{"formula": "Ge9Ru8Si3", "sg": "#1", "xc": "PBEsol", "atomic volume [Å^3/atom]": 15}
{"formula": "Co6RuZn", "sg": "#123", "xc": "MACE-MPA-0 (machine-learned potential)", "atomic volume [Å^3/atom]": 12}
{"formula": "Cd2CsKP2", "sg": "#12", "xc": "PBEsol", "atomic volume [Å^3/atom]": 29}
{"formula": "GaHf2Sb2Zr4", "sg": "#38", "xc": "PBEsol", "atomic volume [Å^3/atom]": 21}
{"formula": "Ni4P2Y", "sg": "#136", "xc": "PBEsol", "atomic volume [Å^3/atom]": 13}
{"formula": "AgIn5", "sg": "#123", "xc": "r2SCAN", "atomic volume [Å^3/atom]": 24}
{"formula": "Cu4NaS4", "sg": "#164", "xc": "CHGNet 0.3.0 (machine-learned potential)", "atomic volume [Å^3/atom]": 17}
{"formula": "CaO2Zn", "sg": "#152", "xc": "HSE06", "atomic volume [Å^3/atom]": 14}
{"formula": "PdPtSi", "sg": "#129", "xc": "PBEsol", "atomic volume [Å^3/atom]": 15}
{"formula": "Nb2VW", "sg": "Fm-3m", "xc": "r2SCAN", "atomic volume [Å^3/atom]": 16}
{"formula": "Co2Ga5La", "sg": "#71", "xc": "r2SCAN+rVV10", "atomic volume [Å^3/atom]": 17}
{"formula": "Cu2S3Si", "sg": "#44", "xc": "LDA", "atomic volume [Å^3/atom]": 17}
{"formula": "CdSTe4Zn4", "sg": "#8", "xc": "PBEsol", "atomic volume [Å^3/atom]": 27}
{"formula": "BeNaP", "sg": "#129", "xc": "PBEsol+D3(BJ)", "atomic volume [Å^3/atom]": 15}
{"formula": "Au3Ag3In2", "sg": "P3m1", "xc": "PET-OMat-S (machine-learned potential)", "atomic volume [Å^3/atom]": 20}
{"formula": "CaSn6Sr", "sg": "#166", "xc": "PBEsol", "atomic volume [Å^3/atom]": 27}
{"formula": "HfNb2Mo", "sg": "P4/mmm", "xc": "PBEsol", "atomic volume [Å^3/atom]": 18}
{"formula": "Pd", "sg": "#63", "experiment": "Pd (Fm-3m): volume = 14.75 Å³/atom (diffraction)", "xc": "PBEsol", "atomic volume [Å^3/atom]": 15}
{"formula": "AuBa8In2", "sg": "#12", "xc": "r2SCAN", "atomic volume [Å^3/atom]": 45}
{"formula": "Bi2Cd3K2Na2Sb2Zn", "sg": "#8", "xc": "PBEsol", "atomic volume [Å^3/atom]": 30}
{"formula": "Mg2Pb3Se3Te2", "sg": "#44", "xc": "r2SCAN", "atomic volume [Å^3/atom]": 28}
{"formula": "Sr3Ca3Sn2Si", "sg": "P-62c", "xc": "PET-MAD-S 1.6 (machine-learned potential)", "atomic volume [Å^3/atom]": 33}
{"formula": "Ag5Al", "sg": "#12", "xc": "PBEsol", "atomic volume [Å^3/atom]": 16}
{"formula": "Fe4Rh5Zn", "sg": "P4/mmm", "xc": "r2SCAN", "atomic volume [Å^3/atom]": 13}
{"formula": "Ag2MgSe2SnTe2", "sg": "#42", "xc": "PBEsol", "atomic volume [Å^3/atom]": 30}
{"formula": "P4Te3", "sg": "#12", "xc": "rev-vdW-DF2", "atomic volume [Å^3/atom]": 22}
{"formula": "Sc5RuPd4", "sg": "P4/mmm", "xc": "r2SCAN", "atomic volume [Å^3/atom]": 18}
{"formula": "AlAs3Ga4N2", "sg": "#160", "xc": "PBEsol", "atomic volume [Å^3/atom]": 18}
{"formula": "gamma-LiFeO2", "sg": "I41/amd", "xc": "rigid-ion Morse (force field)", "atomic volume [Å^3/atom]": 8}
{"formula": "AgTa3", "sg": "#223", "xc": "PET-OMAD-S (machine-learned potential)", "atomic volume [Å^3/atom]": 17}
{"formula": "BaCa2F18Ti3", "sg": "#71", "xc": "PET-MAD-S 1.6 (machine-learned potential)", "atomic volume [Å^3/atom]": 19}
{"formula": "GeSi2", "sg": "P21/m", "xc": "r2SCAN", "atomic volume [Å^3/atom]": 21}